Calculated properties

In experiments on NbSi2 (P6222), the volume is 14.60 Å³/atom (diffraction). Within PET-OMat-S (machine-learned potential), C11b NbSi2 [I4/mmm, #139] is found to have a mean atomic volume of 14.9 Å3/atom. zinc blende SnGe was studied in GFN1-xTB (tight binding) (remark: without LO-TO splitting), where its highest Γ-point phonon frequency equals 229 cm^-1. Sc2Zr2Al3 [P6/mmm] was studied in PET-MAD-S 1.6 (machine-learned potential), where its lowest zone-centre optic mode frequency (negative when imaginary) equals 129.4 cm^-1. SnSi7C8 [Pm, #6] was studied in PBEsol, where its mean atomic volume equals 11.0 Å3/atom. WMo3 [Cmmm] (-3% uniaxial strain along [010]) was studied in PBEsol, where its mean atomic volume equals 15.3 Å3/atom. NbW4 [R-3m, #166] was studied in PET-OMAD-S (machine-learned potential), where its GH equals 103.3 GPa, its VRH Young's modulus equals 274.2 GPa, its elastic stiffness c11 equals 402.5 GPa, its elastic stiffness c12 equals 195.6 GPa, its elastic stiffness c13 equals 197.1 GPa and its elastic stiffness c33 equals 400.2 GPa. Within PBEsol, AlScO3 [I4/mcm, #140] (remark: doubtful) is found to have a reciprocal of the direction-averaged inverse hole effective mass of 1.091 m₀. Within AM05, Zr3O [R-3c] is found to have a density of states N(E) averaged over approximately EF ± 0.2 eV of 0.439 states/eV per atom.